At the GGA-PBEsol level, the cadmium silver chloride CdAg$_{6}$Cl$_{8}$ [#139] (on the lattice of MgAg6Cl8) shows a nearest-neighbor distance averaged over all atoms of 2.671 Å and an avg. NN distance at the Cd site (6 neighbors) of 2.624 Å. According to r2SCAN+rVV10, Al$_{6}$Se$_{5}$S [#8] has a hole conductivity effective mass (directional harmonic mean) of 0.472 m₀. At the GGA-PBE level, GaIn$_{2}$NAs$_{2}$ [#119] (remark: without LO-TO splitting) shows a maximum zone-center phonon frequency (no LO-TO splitting) of 391 cm-1. According to HSE06@PBE, GaAlAs2 [P3m1] (+1.5% biaxial strain in the (0001) plane) has a theoretical min. direct gap of 1.329 eV. When SrZrO3 (Pnma) is measured, the formation enthalpy is -1767.3 kJ/mol (298 K). At the GGA-PBE level, tetragonal SrZrO$_{3}$ [#140] shows a ΔH$_{f}$ of -3.28 eV per atom. When LiTaO3 (hexagonal, R3c) is measured, the formation enthalpy is -1419.2 kJ/mol (298 K). According to GGA-PBEsol, LiTaO3 [R-3c] (remark: doubtful) has a ΔH$_{f}$ of -2.78 eV per atom. According to SevenNet-l3i5 (machine-learned potential), the Ni-Al compound Ni$_{2}$Al$_{5}$ [#194] has a B$_{0}$ of 114 GPa. According to SevenNet-0 (machine-learned potential), the Fe-Co-Ni compound Fe$_{3}$Co$_{2}$Ni [#164] has an average volume per atom of 11.6 Å³ per atom. According to PBE+D3(BJ), the barium strontium oxide BaSrO$_{20}$ [#89] (+2% uniaxial strain along [110]) has a lattice constant a of 5.766 Å, a unit-cell parameter c of 9.048 Å, a density of 3.009 g/cm³, a nearest-neighbor distance averaged over all atoms of 1.400 Å, a longest O bond length in the first coordination shell of 1.278 Å and a mean lateral strain ε$_{lat}$ of -0.666 %. At the PET-OMat-S (machine-learned potential) level, fcc Cr shows an E − E$_{bcc}$ of 388.1 meV atom⁻¹. At the GGA-PBEsol level, the potassium yttrium copper sulfide KY$_{2}$CuS$_{4}$ [#63] (+1% biaxial strain in the (001) plane) shows an effective mass of electrons of 0.73 m₀. In the lab, unstrained GeSe (orthorhombic layered, Pnma) shows a smallest direct gap of 1.21 eV (300 K, photoreflectance). At the HSE06@PBE level, α-GeSe [Pnma] (-2% biaxial strain in the (100) plane) shows a theoretical min. direct gap of 1.155 eV.